Calculated properties

orthorhombic ordered WSi0.5Ge0.5 in Pmm2, no. 25 | r²SCAN | atomic volume 15.3 Å3/atom
ordered In0.5Ga0.5S, sheet, two layers, turned 180°, S over Ga | LDA (remark: doubtful) | electron affinity 4.61 eV
1T-NiTe2 in P-3m1 | AM05 | formation enthalpy -0.12 eV per atom [experiment: formation enthalpy = -21 kcal/mol (298 K)]
Ti4CN3 in Cmmm | LDA (remark: doubtful: it includes the strain energy of another functional's geometry) | formation enthalpy -1.86 eV per atom
rhombohedral Pb2Cs2Br3Cl3 in R-3m, no. 166, 1 + 1 superlattice | PBE+D3(BJ) (remark: doubtful: it includes the strain energy of another functional's geometry) | formation enthalpy -1.57 eV per atom
WSTe, sheet, two layers, turned 180°, S over W | PBE+D3(BJ) (remark: doubtful) | electron affinity 3.01 eV
YTaO4 in I-4m2 | SevenNet-0 (machine-learned potential) | formation enthalpy -3.23 eV per atom [experiment: YTaO4 (M' monoclinic, P2/c): formation enthalpy = -2067 kJ/mol (powder, 298 K, oxide melt solution calorimetry with literature oxide enthalpies)]
tetragonal ScHfN2 in P4/mmm, no. 123, 3 + 3 superlattice | SevenNet-l3i5 (machine-learned potential) | polycrystalline shear modulus in the Voigt-Reuss-Hill approximation 126.0 GPa | Young's modulus (Voigt–Reuss–Hill average) 318.8 GPa | Poisson's ratio ν_H in the Hill approximation 0.265 | longitudinal sound velocity v_l (polycrystalline) 6.610 km s⁻¹ | polycrystalline shear wave velocity 3.740 km s⁻¹ | elastic Debye temperature θ_D 547.3 K
rhombohedral AlGaSc2O6 in R3, no. 146 | PBE | formation enthalpy -2.91 eV per atom
monoclinic Zn3Hg2CdS6 in Cm, no. 8 | MACE-MPA-0 (machine-learned potential) | polycrystalline shear modulus in the Voigt-Reuss-Hill approximation 21.61 GPa | Young's modulus (Voigt–Reuss–Hill average) 57.57 GPa | maximum zone-centre phonon frequency ω_max of the modelled cell 302.8 cm^-1 | Poisson's ratio ν_H in the Hill approximation 0.332 | longitudinal sound velocity v_l (polycrystalline) 4.010 km s⁻¹ | polycrystalline shear wave velocity 2.012 km s⁻¹
tetragonal ordered Al0.5Ga0.5N in P-4m2, no. 115, 3 + 3 superlattice | r²SCAN | atomic volume 10.9 Å3/atom
HfSSe, sheet, two layers, turned 180°, S over S | PBE0@PBE | VBM depth below vacuum 6.53 eV